Cd2SeTe (R3m), -1% biaxial strain in the (0001) plane; GGA-PBE; lattice constant a 4.488 Å; lattice constant c 22.38 Å; density 5.507 g/cm³; mean distance to the nearest neighbour 2.721 Å; shortest distance from Te to its first shell of neighbours 2.812 Å; longest distance from Te to its first shell of neighbours 2.859 Å
PbB2SiO6 (R-3); MACE-MPA-0 (machine-learned potential) (remark: without LO-TO splitting); highest zone-center phonon 1196 cm⁻¹
hexagonal Gd2Co12P7 (P-6); PBE+U; lattice constant a 9.029 Å; lattice constant c 3.598 Å
hexagonal In3Br2I (P-6m2); GGA-PBEsol (remark: without LO-TO splitting); highest zone-center phonon 116 cm⁻¹
rhombohedral ordered Si0.5Ge0.3Sn0.2 (R3m), at 1 GPa; PET-OMAD-S (machine-learned potential); volume 22.9 Å³ per atom
rhombohedral Ti6VC2N5 (R3m), +1.5% biaxial strain in the (0001) plane, other dimensions held; GGA-PBE; density of states within about 0.4 eV of the Fermi level 0.407 states/eV per atom
La3FeO6 (P3m1); SevenNet-l3i5 (machine-learned potential) (remark: without LO-TO splitting); highest zone-center phonon 616 cm⁻¹
TaNbN2 (C2); revTPSS; volume 10.9 Å³ per atom
rhombohedral HgRuP2 (R3m), at 3 GPa; revPBE; density of states within about 0.2 eV of the Fermi level 0.742 states/eV per atom; mean Fermi velocity 3.964 10⁵ m/s
tetragonal MnCuZnAl (P4mm), at 8 GPa; GGA-PBEsol; magnetic moment 0.56 μB per atom
cubic CrHg6 (Fm-3m); GGA-PBEsol; density of states within about 0.2 eV of the Fermi level 0.546 states/eV per atom; spin polarisation near the Fermi level 18.14 %; largest spin moment on one atom 3.678 μB
hcp Zn, at 4 GPa; vdW-DF-cx; volume 13.3 Å³ per atom; vs experimental value: Zn (P63/mmc) at ambient pressure: volume 15.21 Å³/atom (diffraction)